First-principles data

zinc-blende SiC, +3% biaxial strain in the (110) plane; DFT-LDA; calculated band gap 1.08 eV [experiment: unstrained SiC (beta, F-43m): band gap = 2.4 eV]
B3 BeTe; r2SCAN meta-GGA; CBM effective mass 0.36 m0
K [Im-3m], -1% uniaxial strain along [110]; DFT-LDA; volume 58.5 Å^3/atom [experiment: unstrained K (Im-3m): volume = 71.77 Å³/atom (66 K, diffraction)]
ordered Zr0.25Ti0.75N [Pm-3m, cubic]; DFT (PBEsol); volume 10.0 Å^3/atom
wurtzite ZnO [P63mc, hexagonal], +0.5% biaxial strain in the (0001) plane; DFT (PBEsol); Hill shear modulus 39.86 GPa; E_Hill 109.5 GPa; c11 201.8 GPa; c12 124.1 GPa; c13 109.1 GPa [experiment: unstrained ZnO (P63mc): C11 = 209.7 GPa (single crystal, 300 K); unstrained ZnO (hexagonal, P63mc): Young's modulus = 122 GPa (polycrystal, 293 K), C13 = 106.1 GPa; unstrained ZnO (wurtzite, P63mc): C12 = 118 GPa (single crystal); unstrained ZnO (zincite, P63mc): shear modulus = 46.3 GPa (single crystal, 298 K, constant electric field)]
ZnSc3C [Pm-3m, cubic]; r2SCAN meta-GGA; density of states within about 0.2 eV of the Fermi energy 1.176 states/eV per atom
V2C [P-3m1, trigonal], on the lattice of Ta2C; r2SCAN meta-GGA; calculated band gap 0.00 eV [experiment: unstrained VC0.5 (alloy, orthorhombic, Pbcn): band gap = 0 eV (a metal, no gap)]
B4SbP3 [P-43m, cubic]; DFT (PBEsol); lattice thermal conductivity at room temperature, averaged over x, y and z 156.3 W m-1 K-1; κ_l,avg (300 K, no isotope scattering) 186.4 W m-1 K-1
Al2CuAg [P3m1, trigonal]; DFT (PBE); calculated band gap 0.00 eV
YLiS2 [R-3m, rhombohedral]; WC; Hill shear modulus 34.96 GPa; E_Hill 85.97 GPa; c11 123.6 GPa; c12 32.34 GPa; c13 25.44 GPa
zinc-blende CdS [F-43m], +2.4% biaxial strain in the (001) plane, other dimensions held; GLLB-SC; harmonic mean of the directional hole effective masses 0.448 m0 [experiment: unstrained CdS (P63mc): hole mass = 0.8 m_e (density-of-states)]
ZnSO4 [I-4, tetragonal]; HSE06@PBE; calculated direct band gap 7.137 eV
rock-salt TaC [Fm-3m, cubic]; DFT (PBE); volume 11.2 Å^3/atom [experiment: volume = 11.04 Å³/atom (diffraction)]
GeSi2 [P3m1, trigonal]; PET-OMAD-S (machine-learned potential); Hill shear modulus 47.50 GPa; E_Hill 119.1 GPa; c11 151.0 GPa; c12 49.53 GPa; c13 40.77 GPa; c33 160.1 GPa
tetragonal Pt2Si, at 5 GPa; DFT (PBEsol); Debye temperature from elastic constants 295.9 K
ceria (CeO2) [Fm-3m, cubic]; SevenNet-l3i5 (machine-learned potential); volume 13.6 Å^3/atom [experiment: volume = 13.18 Å³/atom (298 K, diffraction)]